DFT results

| formula | space group | case | functional | remark | result | experimental value |
|---|---|---|---|---|---|---|
| Gd3CeO4 | Amm2, no. 38 | - | SevenNet-0 (machine-learned potential) | - | lowest optical phonon frequency at Γ (imaginary shown as negative) 55.97 cm^-1 | - |
| titanium disulfide (TiS2) | P-3m1, no. 164 | biaxially strained by +3% in the (0001) plane | DFT-LDA | - | Fermi-surface average of vF 3.139 10⁵ m/s; energy relative to the unstrained structure 16.88 meV atom⁻¹; average in-plane normal stress (+ tensile, − compressive) 5.085 GPa | - |
| Y2GeSiO7 | Pm, no. 6 | (001) in-plane biaxial strain of +2%, no out-of-plane cell relaxation | MACE-MPA-0 (machine-learned potential) | - | energy relative to the unstrained structure 8.181 meV atom⁻¹; average in-plane normal stress (+ tensile, − compressive) 4.479 GPa | - |
| Os2P3C | Pmn21 | at 8 GPa | GGA-PBE | - | volume per atom 13.6 Å³/atom | - |
| Ta3VO10 | Amm2, no. 38 | biaxially strained by +2.25% in the (100) plane | PET-MAD-S 1.6 (machine-learned potential) | - | volume per atom 17.0 Å³/atom | - |
| Hf2Zr3O10 | R-3m, no. 166 | - | GGA-PBEsol | - | average electron effective mass 0.85 m0 | - |
| WO3 | P4/nmm | -1% biaxial strain in the (001) plane | GGA-PBEsol | - | unit-cell edge length a 5.284 angstrom; lattice parameter c 3.949 angstrom; theoretical density 6.982 g/cm3; mean distance to the closest neighbouring atom 1.826 angstrom; d_min(O–first shell) 1.764 angstrom; maximum distance from O to its first-shell neighbors 1.888 angstrom | unstrained WO3 (P4/nmm): a = 5.303, c = 3.935 Å (diffraction); unstrained WO3 (monoclinic, P21/c): density 7.2 g/cm³ |
| Ba2ZrSnO6 | P4/mmm, no. 123 | under 3 GPa pressure | GGA-PBE | without LO-TO splitting | highest optical phonon frequency at Γ 735 cm^-1 | - |
| HfZrO4 | Pmmn | -1.5% biaxial strain in the (001) plane | r²SCAN | - | unit-cell edge length a 3.528 angstrom; unit-cell edge length b 3.528 angstrom; lattice parameter c 10.47 angstrom; theoretical density 8.502 g/cm3; mean distance to the closest neighbouring atom 2.048 angstrom; d_min(O–first shell) 2.042 angstrom | - |
| In3AlO6 | R3, no. 146 | under +3.6% shear between [1-100] and [0001] | GGA-PBEsol | - | average electron effective mass 0.18 m0 | - |
| ZrC12 | Fm-3m, no. 225 | - | GGA-PBEsol | - | volume per atom 7.0 Å³/atom | - |
| SnGe2SiO8 | C2 | - | GGA-PBE | - | enthalpy of formation -1.83 eV per atom | - |